Calculated properties

In3Ga2AlN6 [No. 8], +1% uniaxial strain along [001], other dimensions held | SevenNet-0 (machine-learned potential) | energy relative to the unstrained cell: 1.016 meV/atom | uniaxial stress, positive in tension: 2.361 GPa
sodium iodide (NaI) [No. 221] | DFT (LDA) | static permittivity: 22 [measured: NaI (NaCl type, Fm-3m): static permittivity 7.28]
TaW3Se8 [No. 44] | GFN1-xTB (tight binding) | density of states within about 0.4 eV of the Fermi level: 0.286 states/eV per atom
Mg4Se3S5 [P1] | MACE-MPA-0 (machine-learned potential) | lowest optical phonon at the zone centre (negative if imaginary): 33.92 cm⁻¹
sodium niobate (NaNbO3) [No. 127], at 8 GPa | HSE06@PBE | calculated band gap: 3.7 eV [measured: NaNbO3 (perovskite, Pbcm) at ambient pressure: band gap 3.3 eV]
YSc2GaN4 [No. 139] | DFT-PBEsol | energy of formation: -1.4 eV per atom
zinc-blende CdTe [F-43m] | GW (G₀W₀@PBE) | calculated band gap: 1.3 eV [measured: band gap 1.4 eV (298 K, direct)]
hcp yttrium, -1.2% biaxial strain in the (0001) plane | DFT-PBE | lowest optical phonon at the zone centre (negative if imaginary): 84.69 cm⁻¹
cubic ZrO2 [Fm-3m] | DFT-r2SCAN | volume: 11 Å³ per atom [measured: volume 11.34 Å³/atom (diffraction)]
InGaPAs [Pm], +2.4% biaxial strain in the (100) plane | DFT-PBEsol | calculated band gap: 0.2 eV
VWO5 [No. 107] | DFT-PBEsol | volume: 17 Å³ per atom
TiSSe [No. 11] | PBE+D3(BJ) | mean distance from the Ti site to its 6 nearest neighbours: 2.476 Å